Computed values

Formula, Space group, Case, Functional, Remark, Theoretical band-gap energy [eV], experimental value
NaNiO2, Pmmn, "(100) surface, 8.4 Å film", HSE06 hybrid DFT, doubtful, 1.25, -
wolframite-type MgWO4, P2/c, -, HSE06 hybrid DFT, -, 4.88, "band gap 4.95 eV (77 K, excitation threshold of thermally stimulated luminescence)"